Calculated properties

compound	space group	case	method	remark	result	experiment
PdPtTi2Si2	#31	-1.2% axial strain in the [001] direction	PET-OMat-S (machine-learned potential)	-	energy relative to the unstrained cell 1.700 meV/atom; uniaxial stress, positive in tension -3.037 GPa	-
AsPN2Cl4	#8	-	PET-OMat-S+D3(BJ) (machine-learned potential)	-	volume 23.6 Å³ per atom	-
fluorite CdF2	#225	at p = 12 GPa	PET-OMAD-S (machine-learned potential)	-	volume 11.9 Å³ per atom	CdF2 (Fm-3m) at ambient pressure: volume 13.03 Å³/atom (diffraction)
Ba6CN2Te	#187	-	PBE	-	formation energy -0.23 eV per atom	-
β-SiC	-	+2% isotropic strain within the (001) plane	PBE	-	calculated smallest direct gap 4.507 eV	unstrained SiC (3C, F-43m): smallest direct gap 5.8 eV (X5v-X1c critical point transition, assigned with band calculation, reflectivity)
ZnMgO2	#74	-	PBE	-	calculated band gap 1.94 eV	Mg0.5Zn0.5O (alloy): band gap 4.5 eV (film)
Hf2LaKO6	#123	-	PBE0@PBE	-	calculated smallest direct gap 6.160 eV	-
Ti2Ru4IrAl3	P4mm	-2.4% biaxial strain in the (001) plane	RPBE	doubtful: the k-mesh, or the interpolation on it, may be too coarse	density of states within about 0.2 eV of the Fermi level 0.433 states/eV per atom	-
ZnSiO3 ilmenite	-	-1.5% axial strain in the [1-100] direction	PBE	-	lattice constant c 14.05 Å; density 5.064 g/cm³; mean distance to the nearest neighbour 1.823 Å; shortest distance from Zn to its first shell of neighbours 1.974 Å; longest distance from Zn to its first shell of neighbours 2.004 Å; mean transverse strain 0.520 %	unstrained ZnSiO3 (ilmenite, R-3): a = 4.746, c = 13.757 Å, density 5.253 g/cm³ (X-ray density, powder X-ray diffraction)
Mg2CaSb2	#164	-	GW (G₀W₀@LDA)	-	calculated smallest direct gap 1.944 eV	-
Ti2Hf2CN3	#166	+1.5% axial strain in the [0001] direction	PBE	-	mean transverse strain -0.339 %	-
WC-type ZrS	-	-	GFN1-xTB (tight binding)	-	density of states within about 0.2 eV of the Fermi level 1.407 states/eV per atom; mean Fermi velocity 0.656 10⁵ m/s	-
GaNiAuCu	#216	-	PBEsol	doubtful: it includes the strain energy of another functional's geometry	formation energy -0.14 eV per atom	-
PbGeCl2I2	#166	-	LDA	-	formation energy -1.14 eV per atom	-
TaZr3Se8	#10	-	rev-vdW-DF2	-	calculated band gap 0.00 eV	-
NbTiZrN3	#44	-2.25% [100] uniaxial strain, lateral dimensions fixed	r2SCAN	-	density of states within about 0.2 eV of the Fermi level 0.389 states/eV per atom	-